Calculated properties

Na₆Cl₅Br in P2/m, no. 10, point defect V_Na× (site 4 of 4), supercell of 24 atoms
functional: RPBE
calculated widest gap near the Fermi level: 5.162 eV
calculated gap between filled and empty levels: 0.000 eV

violarite (FeNi₂S₄) in Fd3̄m, no. 227
functional: DFT-r2SCAN
density of states within about 0.4 eV of the Fermi level: 0.515 states/eV per atom

TiPdSi2 in P21/m, (010) surface, 3.5 Å film
functional: PW91
remark: doubtful: it includes the strain energy of another functional's geometry
surface energy: 1.38 J/m2

HfZrSn₂S₈ in P3m1, no. 156
functional: PBE+D3(BJ)
lattice constant a: 3.641 Å
lattice constant c: 23.27 Å

Cs₂CoNiCl₆ in P3̄m1, no. 164, point defect Csᵢ×, supercell of 30 atoms
functional: DFT-PBE
net spin moment of the cell: 14 μB
largest spin moment on one atom: 2.403 μB

Na3Ag2Cl5 in C2/m, (100) surface, 11.5 Å film
functional: DFT-PBE
surface energy: 0.38 J/m2

SnGe₂N₄ in I4̄2d, no. 122
functional: DFT-PBEsol
bulk modulus: 139 GPa

Na₂AlInSi₄O₁₂ in C2, no. 5, point defect Li_Na (site 2 of 2), sublattice concentration 1/4
functional: AM05
remark: doubtful: it includes the strain energy of another functional's geometry
substitution energy: -0.02 eV

Ag₅Cu₂Al₅ in P3m1, no. 156, point defect Pb_Ag (next to 6 Ag and 6 Al), 6.67% Pb-doped
functional: DFT-PBE
lattice constant a: 2.877 Å
lattice constant c: 28.31 Å
mean distance from the doped site to its 12 nearest neighbours: 3.236 Å
change in volume per atom: 4.255 %

Mg3ZnO4 in P4/mmm, (110) surface, 4.2 Å film
functional: DFT-PBE
electron affinity: 2.08 eV

bcc antimony
functional: PET-OMAD-S (machine-learned potential)
bulk modulus: 68 GPa
expt.: Sb (R-3m): bulk modulus 38.3 GPa (298 K, isothermal)

CdSnTe3 in R3m
functional: MACE-MPA-0 (machine-learned potential)
formation energy: -0.20 eV/atom

β-cobalt
functional: SCAN
density of states within about 0.4 eV of the Fermi level: 0.610 states/eV per atom
spin polarisation near the Fermi level: -60.53 %
largest spin moment on one atom: 1.839 μB
expt.: Co (cubic close-packed (fcc), nanocrystalline, Fm-3m): ordered moment 1.8 μB (film, 21.6 nm, for Co, 300 K, SQUID magnetometry)

NaCl-type lanthanum phosphide
functional: r2SCAN+D3(BJ)
remark: doubtful: so small a gap may close between the k-points
calculated band gap: 0.07 eV

Al₂AsN (010) surface in Cm, no. 8, 5.4-Å-thick slab
functional: DFT-PBEsol
electron affinity: 3.69 eV

HfPt₂Se₆ in C2/m, no. 12, two-dimensional crystal, layer count 1
functional: PBE+D3(BJ)
electron affinity: 4.43 eV

Cd₂Zn₂SeS₃ in Fmm2, no. 42
functional: Stillinger-Weber (force field)
volume: 23.0 Å³/atom

ScInAl₂O₆ in R3, no. 146
functional: DFT-HSE06
remark: doubtful: it includes the strain energy of another functional's geometry
energy of mixing from InAlO3 and ScAlO3 in the R32 structure: -1.399 meV/atom

IrCo (112̄0) surface in R3̄m, no. 166, 6.5-Å-thick slab
functional: DFT-PBE
work function: 4.33 eV

keatite (SiO2) in P43212, (001) surface, 9.1 Å film
functional: DFT-PBEsol
surface energy: 1.96 J/m2
expt.: SiO2 (amorphous): mean surface energy 0.27 J/m² (surface enthalpy)

Nb in Im-3m, (110) surface, 14.0 Å film
functional: DFT-PBEsol
work function: 4.23 eV
expt.: work function 4.63 eV ((110) face)

Al₂PAs (112̄0) surface in P3m1, no. 156, 5.9-Å-thick slab
functional: DFT-PBE
electron affinity: 4.60 eV

TaSTe in R3m, no. 160
functional: DFT (LDA)
density of states within about 0.2 eV of the Fermi level: 0.717 states/eV per atom
mean Fermi velocity: 3.958 10⁵ m/s

MnFeNi2 in P4/mmm
functional: SevenNet-0 (machine-learned potential)
elastic constant C44: 68.62 GPa
Poisson's ratio (Hill average): 0.338
longitudinal speed of sound in a polycrystal: 4.222 km/s
transverse speed of sound in a polycrystal: 2.090 km/s
elastic Debye temperature: 313.2 K

BeZn2S3 in P3m1, (11-20) surface, 3.7 Å film
functional: HSE06@PBE
calculated smallest direct gap: 4.570 eV

beta-Ga2O3 in C2/m
functional: DFT-r2SCAN
shortest distance between two atoms: 1.839 Å

HgMg₄Te₅ (100) surface in I4̄, no. 82, 5.1-Å-thick slab
functional: SevenNet-0 (machine-learned potential)
surface energy: 0.38 J/m2

CuAu₇ in Fm3̄m, no. 225
functional: DFT (LDA)
density of states within about 0.4 eV of the Fermi level: 0.302 states/eV per atom

Si2GeO6 in C222
functional: DFT-PBEsol
volume: 14.7 Å³/atom

CuO (copper(II) oxide) in P4₂/mmc, no. 131
functional: SevenNet-l3i5 (machine-learned potential)
volume: 11.1 Å³/atom
expt.: CuO (C2/c): volume 10.13 Å³/atom (diffraction)

B2 MgY (110) surface, 10.8-Å-thick slab
functional: DFT-PBEsol
density of states within about 0.2 eV of the Fermi level: 1.345 states/eV per atom

TlIn in R-3m, Cd substituting for Tl, 12.5% Cd
functional: WC
density of states within about 0.4 eV of the Fermi level: 0.460 states/eV per atom